DFT results

Task: estimate the DFT-HSE06 result for Ru₃AgCu₄ (No. 8) (in the Co₃AgCu₄ lattice).
Answer: calculated electronic band gap 0.00 eV

Q: What does DFT-PBEsol give for La₂Cu₄P₃ (No. 119)?
A: The wavenumber of the lowest-lying optical phonon at the Brillouin zone centre (negative if imaginary) is 48.01 cm^-1.

Q: What does MACE-MPA-0 (machine-learned potential) give for Ta₂TiO₆ (No. 8)?
A: The polycrystalline shear modulus in the Voigt-Reuss-Hill approximation is 75.53 GPa, the Young's modulus (Voigt–Reuss–Hill average) is 202.2 GPa, the E − E(C2/m order, 67% unlike pairs) is -4.098 meV per atom, the Poisson's ratio (Hill) is 0.339, the longitudinal wave velocity of the polycrystalline aggregate is 6.227 km/s and the vt (polycrystal) is 3.076 km/s.

Task: estimate the SevenNet-l3i5 (machine-learned potential) result for NdNiAl2 (Cmcm).
Answer: volume per atom 19.3 Å³/atom

Q: What does rev-vdW-DF2 give for AlSbSe (No. 8)?
A: The electron band mass is 0.53 m₀.

Task: estimate the r2SCAN+D3(BJ) result for HfSSe (No. 12) (under an applied pressure of 1.5 GPa).
Answer: direction-averaged hole mass mh (harmonic mean) 0.535 m₀

Q: What does revTPSS give for Fe₂CoPt₂Ni₃ (No. 47)?
A: The total magnetic moment per atom is 1.34 Bohr magnetons per atom.

Task: estimate the rSCAN result for α-cristobalite SiO₂ (No. 92) (+3% shear, axes [001] and [110]).
Answer: electron band mass 0.53 m₀
In experiments on SiO2 (amorphous), the electron mass is 0.5 m_e (film, tunnelling effective mass, thermally grown thin oxide, Fowler-Nordheim tunnelling).

Task: estimate the PET-OMat-S (machine-learned potential) result for MgHg₇S₄Se₄ (No. 156).
Answer: formation enthalpy -0.30 eV/atom

Q: What does rev-vdW-DF2 give for FeTeCl7 (P1)?
A: The volume per atom is 27.7 Å³/atom.
Experiment gives it a volume of 29.35 Å³/atom (diffraction).

Task: estimate the SevenNet-l3i5 (machine-learned potential) result for PbMg2ZnSe4 (Pm).
Answer: bulk elastic modulus 39 GPa

Task: estimate the optPBE-vdW result for Pb₄GeSi₇ (No. 156) (remark: doubtful: it includes the strain energy of another functional's geometry).
Answer: formation enthalpy 0.33 eV/atom

Q: What does DFT-HSE06 give for GaBN₂ (No. 115) (uniaxial [110] strain of +1%) (remark: doubtful: the result may have an error that comes from the set-up or the analysis)?
A: The direction-averaged hole mass mh (harmonic mean) is 0.566 m₀.

Q: What does DFT-PBEsol give for CaLaIr₃Rh (No. 166)?
A: The formation enthalpy is -0.56 eV/atom.

Task: estimate the LDA (VWN) result for InBi (No. 225).
Answer: calculated electronic band gap 0.00 eV

Q: What does SevenNet-l3i5 (machine-learned potential) give for IrAl₂BiO₈ (No. 65)?
A: The formation enthalpy is -1.64 eV/atom.

Q: What does RS-DDH give for orthorhombic SiS₂ (No. 72) (-1.5% equibiaxial strain in (010))?
A: The calculated direct band gap is 5.223 eV.

Task: estimate the r2SCAN+rVV10 result for SnBi4S7 (Cm).
Answer: volume per atom 25.6 Å³/atom

Q: What does MACE-MPA-0 (machine-learned potential) give for Fe₃Pb (No. 99) (remark: not the ground state; doubtful)?
A: The volume per atom is 14.8 Å³/atom.

Task: estimate the N12-SX result for C14H24N2NiO15P4 (C2/c) (+2% biaxial strain in the (001) plane, other dimensions held).
Answer: highest spin moment of any atom 1.704 Bohr magnetons

Q: What does DFT (LDA) give for Fe2CoNi2Ir7 (Cmm2)?
A: The total magnetic moment per atom is 0.38 Bohr magnetons per atom.

Q: What does DFT-PBEsol give for MgNiPtIn (No. 123)?
A: The formation enthalpy is -0.43 eV/atom.

Task: estimate the vdW-DF-cx result for Tl₄MnSnF₁₂ (No. 166) (under an applied pressure of 6 GPa).
Answer: volume per atom 14.5 Å³/atom

Task: estimate the DFT-r2SCAN result for La2Pd4GaAl3 (P-4m2) (-1.2% uniaxial strain along [001]).
Answer: lattice constant a 4.473 angstrom, lattice parameter c 9.827 angstrom, density 7.212 g cm⁻³, mean nearest-neighbour (NN) spacing 2.673 angstrom, minimum first-shell distance around Pd 2.481 angstrom and maximum first-shell bond length around palladium 2.566 angstrom

Q: What does MACE-MPA-0 (machine-learned potential) give for RhPt₂AlGa (No. 65) (+1.2% equibiaxial strain in (100))?
A: The strain-induced change in total energy is 2.575 meV per atom and the average in-plane stress (tensile positive) is 2.361 GPa.

Q: What does DFT-r2SCAN give for CrIr (P4/mmm) (on the lattice of VIr)?
A: The bulk elastic modulus is 207 GPa.

Q: What does BEEF-vdW give for In₅PSb₄ (No. 82) (under an applied pressure of 3 GPa)?
A: The volume per atom is 32.7 Å³/atom.

Q: What does DFT-r2SCAN give for Fe₂Mn (No. 12)?
A: The total magnetic moment per atom is 0.00 Bohr magnetons per atom.

Q: What does DFT-HSE06 give for K₂Sb₂TeSe₃ (No. 1)?
A: The density is 3.936 g cm⁻³, the mean nearest-neighbour (NN) spacing is 2.780 angstrom, the lattice constant a is 6.625 angstrom, the unit-cell edge length b is 6.931 angstrom, the lattice parameter c is 7.362 angstrom and the average of the 6 shortest interatomic distances from the K site is 3.449 angstrom.

Task: estimate the r2SCAN+SOC result for In3AlNAs3 (P3m1) (+2.4% biaxial strain in the (0001) plane, other dimensions held).
Answer: calculated electronic band gap 0.00 eV

Task: estimate the PET-OMat-S+D3(BJ) (machine-learned potential) result for fcc Ar (Fm-3m) (+0.8% biaxial strain in the (111) plane).
Answer: strain-induced change in total energy 0.031 meV per atom and average in-plane stress (tensile positive) 0.036 GPa

Q: What does B3PW91 give for BiSb3P4O4 (P1)?
A: The calculated electronic band gap is 1.38 eV.